MgHg₂Se₃ (space group #44) by r2SCAN+rVV10 -> net moment 0.00 μB/atom
Ce(CO₃)(OH)₂ (space group #4) by r2SCAN+rVV10 -> bulk modulus 71 GPa
Tl3VO4 (space group Imm2) by r2SCAN+rVV10 -> energy of formation -1.70 eV/atom
Pb₅Hf₄ZrO₁₅ (space group #160), (011̄8)-oriented surface by r²SCAN -> surface energy 1.12 J/m2
Sc₇N₉ (space group #123) by r²SCAN -> calculated least direct gap 0.38 eV
Mg2TlSn2As5 (space group P1), Ge on Tl's site by the study of a defect (r2SCAN, against HSE06's band edges) -> defect's formation energy in mid-gap, under the growth that favours it -0.89 eV
Ce₂MgZr₅N₁₀ (space group #8) by r²SCAN -> volume 12.8 Å³/atom
PbPa2O6 (space group I4/mmm) by r²SCAN -> net moment 0.00 μB/atom
Sr₂NiBON (space group #129) by r2SCAN+rVV10 -> density 5.30 g/cm³, energy above competing phases 16 meV/atom, cohesive energy 5.38 eV/atom, states at Fermi level 0.03 per eV per atom
Pd₃Au₇ (space group #143) by r²SCAN -> shear modulus 37 GPa, Young's modulus 103 GPa
Hf₂Ta₅Fe₆ (space group #166) by r²SCAN -> energy of formation -0.10 eV/atom
PbAu₈In₇Se₁₆ (space group #81) by r²SCAN -> bulk modulus 22 GPa
Ga4(OH)8Cl3F (space group P1) by r²SCAN -> energy of formation -1.47 eV/atom
RaPbS₂ (space group #14), (010)-oriented surface by r²SCAN -> ionization energy 4.22 eV
In₂Se₃ (space group #157) by r2SCAN+rVV10 -> energy of formation -0.65 eV/atom; vs expt.: In2Se3 (hexagonal): formation enthalpy = -326 kJ/mol
Ge₃Si₅B₂₀ (space group #1), (112̄)-oriented surface by r²SCAN (remark: may be polar) -> surface energy 2.49 J/m2
Cu₁₃NiO₈ (space group #8) by r²SCAN (remark: the magnetic order is undecided) -> net moment 0.13 μB/atom
InP by r2SCAN+rVV10 -> bulk modulus 71 GPa; vs expt.: bulk modulus = 71 GPa (from measured elastic constants)
CsCuZnHfS₄ (space group #40), phosphorus substitutional on sulfur by the study of a defect (r2SCAN+rVV10, along one configuration coordinate) -> room-temperature width of the acceptor's emission band 0.26 eV, defect's Huang-Rhys factor 6.7
CoPt₄Ga₂ (space group #72) by r²SCAN -> net moment 0.00 μB/atom
LaTiSbO6 (space group P-1) by r²SCAN -> density 5.48 g/cm³, cohesive energy 5.97 eV/atom
Ti7WRu6 (space group R-3), (12-32) surface by r²SCAN -> work function 3.84 eV
CsTiReN4 (space group R-3m) by HSE -> calculated least direct gap 2.58 eV
AuInTe₂ (space group #166) by r²SCAN -> density 6.79 g/cm³, energy above competing phases 148 meV/atom, cohesive energy 2.78 eV/atom, states at Fermi level 0.02 per eV per atom